Simulation summary

[G0W0@r2SCAN] Ba2B6O9(OH)4 (space group P21), on the r2SCAN structure: calculated energy band gap = 8.66 eV
[r2SCAN0] trigonal F6Rb2Zr (space group P-3m1): calculated energy band gap = 10.53 eV
[LC-ωPBE] monoclinic Br2LaS2Sb (space group P21/c), on the r2SCAN+rVV10 structure: calculated energy band gap = 7.74 eV
[G0W0@r2SCAN+U] spinel CdFe2O4, on the r2SCAN+U structure: calculated energy band gap = 3.62 eV [lab value: band gap 2.3 eV (n-type)]
[G0W0@PBE] δ-S3Y2 (space group P21/m), on the r2SCAN structure: calculated energy band gap = 2.73 eV [lab value: band gap 2.58 eV (monoclinic)]
[vdW-DF3-opt2] orthorhombic Ba3Cs2O14P4 (space group P212121): calculated energy band gap = 4.82 eV
[vdW-DF2] Ba2NiWO6 (space group Fm-3m): calculated energy band gap = 1.67 eV [lab value: band gap 3.2 eV (powder, UV-visible diffuse reflectance)]
[HSE06] zinc-blende CdTe (space group F-43m), on the r2SCAN+rVV10 structure: calculated energy band gap = 1.57 eV [lab value: band gap 1.5 eV (zinc blende)]
[QSGW with the vertex] monoclinic P2S6Sn2 (space group Pc), on the r2SCAN structure: calculated energy band gap = 3.40 eV
[B3LYP] spinel CoCr2O4: calculated energy band gap = 3.99 eV [lab value: band gap 2.5 eV (single crystal, 10 K, optical conductivity onset from reflectivity)]
[G0W0@r2SCAN] orthorhombic Ba2InTe5Y (space group Cmc21), on the r2SCAN+rVV10 structure: calculated energy band gap = 1.79 eV [lab value: band gap 1.36 eV (powder, diffuse reflectance)]
[rev-vdW-DF2] orthorhombic NaO6ScSe2 (space group Pnma): calculated energy band gap = 3.78 eV [lab value: optical gap 5.5 eV (298 K, UV-vis diffuse reflectance)]
[LAK] orthorhombic S3SnZr (space group Pnma): calculated energy band gap = 1.49 eV [lab value: band gap 1.16 eV (powder, optical measurement)]
[HSE06] chalcopyrite AgAlSe2 (space group I-42d): calculated energy band gap = 2.29 eV [lab value: band gap 2.55 eV]
[G0W0@HSE06] wurtzite ZnS (space group P63mc), on the r2SCAN structure: calculated energy band gap = 4.03 eV [lab value: band gap 3.91 eV (2H, 2 K, gap at Gamma)]
[G0W0@HSE06] scheelite-type CaMoO4, on the r2SCAN structure: calculated energy band gap = 6.07 eV [lab value: band gap 4.5 eV (tetragonal scheelite, single crystal, optical absorption)]
[mTASK] monoclinic Mn3S12Sb4Sm2 (space group C2/m), on the r2SCAN structure (remark: 4f levels left out): calculated energy band gap = 1.85 eV [lab value: optical gap 1.5 eV]
[AM05] tetragonal FeGa3 (space group P42/mnm): calculated energy band gap = 0.35 eV
[CAM-B3LYP] ZnSb2O6 (space group P42/mnm), on the r2SCAN structure: calculated energy band gap = 5.82 eV [lab value: band gap 3.31 eV (single crystal, 295 K, UV-vis absorption edge)]
[r2SCAN0] monoclinic CuO (space group C2/c): calculated energy band gap = 4.31 eV
[optB88-vdW] half-Heusler CoSbZr: calculated energy band gap = 1.07 eV
[G0W0@HSE06] orthorhombic Ba2InSe5Sm (space group Cmc21), on the r2SCAN+rVV10 structure (remark: 4f levels left out): calculated energy band gap = 2.60 eV
[PBE0] monoclinic Ba2GaSe4 (space group P21/c), on the r2SCAN+rVV10 structure: calculated energy band gap = 2.61 eV [lab value: band gap 1.63 eV (UV/vis/NIR diffuse reflectance)]
[B3LYP] trigonal F6Li2Zr: calculated energy band gap = 9.20 eV
[LC-ωPBE] orthorhombic BrCsI2Pb (space group Pnma), on the r2SCAN+rVV10 structure: calculated energy band gap = 6.44 eV
[r2SCAN0] molybdite (MoO3): calculated energy band gap = 4.57 eV [lab value: optical gap 3.05 eV (direct edge, optical spectra)]
[TASK] cubic NNd (space group Fm-3m), on the r2SCAN structure (remark: 4f levels left out): calculated energy band gap = 0.64 eV
[r2SCAN+rVV10] monoclinic AlCa2NbO6 (space group P21/c): calculated energy band gap = 4.04 eV
[DD-RSH-CAM] rhombohedral Bi2Te3, on the r2SCAN+rVV10 structure (remark: without spin–orbit coupling, which may invert its bands): calculated energy band gap = 0.71 eV [lab value: band gap 0.15 eV (300 K)]
[HSE06] SrBi2O6 (space group P-31m): calculated energy band gap = 2.92 eV [lab value: optical gap 1.93 eV (diffuse reflectance)]
[B3LYP] scheelite-type O4PbW (space group I41/a), on the r2SCAN structure: calculated energy band gap = 4.83 eV [lab value: band gap 3.9 eV (scheelite)]
[G0W0@HSE06] Pr3Ga3Ge2O10S3 (space group P-62c), on the r2SCAN structure (remark: 4f levels left out): calculated energy band gap = 5.64 eV